Calculations on trigonal PbSiGe₂ (#156) with DFT-PBE yield a V/N of 27.3 Å3/atom.
Calculations on a 2D sheet of chromium diselenide with DFT-PBE yield a net magnetization of 0.71 μ_B/atom.
Calculations on rhombohedral HfW₄C₅ (hafnium tungsten carbide) (#166) (in the HfTa₄C₅ lattice) with DFT-PBE (remark: doubtful) yield a DOS within ~0.2 eV of EF of 0.426 states/eV per atom.
Calculations on C15 HfV₂ with RPBE yield a V/N of 16.9 Å3/atom. When it is measured, the volume is 16.54 Å³/atom (diffraction).